Calculated properties

We ran G0W0@r2SCAN on Ag2ZnGeTe4 (I-4) (start: r²SCAN) and found that its least direct gap by G0W0 from r2SCAN is 0.88 eV and its excess of the least direct gap over the band gap by G0W0 from r2SCAN is 0.00 eV. When CaRh2O4 (Pnma) (start: r²SCAN) is calculated with G0W0@r2SCAN, the least direct gap by G0W0 from r2SCAN is 2.26 eV and the excess of the least direct gap over the band gap by G0W0 from r2SCAN is 0.02 eV. When Zr3GeO8 (I-42m) (start: r²SCAN) is calculated with G0W0@r2SCAN, the least direct gap by G0W0 from r2SCAN is 6.36 eV and the excess of the least direct gap over the band gap by G0W0 from r2SCAN is 0.21 eV. We ran G0W0@r2SCAN on In2AlN3 (Cmc21) (start: r²SCAN) and found that its least direct gap by G0W0 from r2SCAN is 2.25 eV and its excess of the least direct gap over the band gap by G0W0 from r2SCAN is 0.00 eV. We ran G0W0@r2SCAN on Cd3BeS4 (I-42m) (start: r²SCAN) and found that its least direct gap by G0W0 from r2SCAN is 3.05 eV and its excess of the least direct gap over the band gap by G0W0 from r2SCAN is 0.00 eV. We ran G0W0@r2SCAN on chalcopyrite MgSiP2 (I-42d) (start: r²SCAN) and found that its least direct gap by G0W0 from r2SCAN is 2.29 eV and its excess of the least direct gap over the band gap by G0W0 from r2SCAN is 0.00 eV. In experiments on MgSiP2 (I-42d), the band gap is 2.34 eV (chalcopyrite, UV-vis-NIR transmittance). When K2Ga3 (I4/mmm) (start: r²SCAN) is calculated with G0W0@r2SCAN, the least direct gap by G0W0 from r2SCAN is 1.00 eV and the excess of the least direct gap over the band gap by G0W0 from r2SCAN is 0.12 eV. We ran G0W0@r2SCAN on double perovskite Ca2AlTaO6 (start: r²SCAN) and found that its least direct gap by G0W0 from r2SCAN is 6.75 eV and its excess of the least direct gap over the band gap by G0W0 from r2SCAN is 0.08 eV. When Ba2SmSbO6 (Fm-3m) (start: r²SCAN) is calculated with G0W0@r2SCAN (remark: 4f levels left out), the least direct gap by G0W0 from r2SCAN is 6.45 eV and the excess of the least direct gap over the band gap by G0W0 from r2SCAN is 0.00 eV. We ran G0W0@r2SCAN on Ca5Al2Sb6 (Pbam) (start: r²SCAN) and found that its least direct gap by G0W0 from r2SCAN is 0.83 eV and its excess of the least direct gap over the band gap by G0W0 from r2SCAN is 0.00 eV. Experimentally, Ca5Al2Sb6 (Pbam) has a band gap of 0.5 eV. We ran G0W0@r2SCAN on Bi4SiTe7 (P-3m1) (start: r²SCAN) and found that its least direct gap by G0W0 from r2SCAN is 1.01 eV and its excess of the least direct gap over the band gap by G0W0 from r2SCAN is 0.00 eV.